Computed values

ThRhSi3 (#107), Al_Si (4-fold site), 1 in every 15 substituted / r2SCAN / substitution energy E_sub: -0.3 eV
SnS2 (Fd-3m), (001) surface, 10.4 Å film / HSE06@PBE / calculated bandgap: 1.8 eV; vs lab value: bulk SnS2 (2H polytype, hexagonal layered, P-3m1): band gap 2.48 eV (single crystal, 0 K, FTIR optical absorption)
beta-Ge3N4 (P63/m), (0001) surface, 7.8 Å film / PBEsol / IP: 5.8 eV
AlSb (#216), (110) face, 4.4 Å thick / PBE+D4 / IP: 5.3 eV; vs lab value: ionisation energy 5.15 eV (single crystal, (110) face, photoelectric threshold)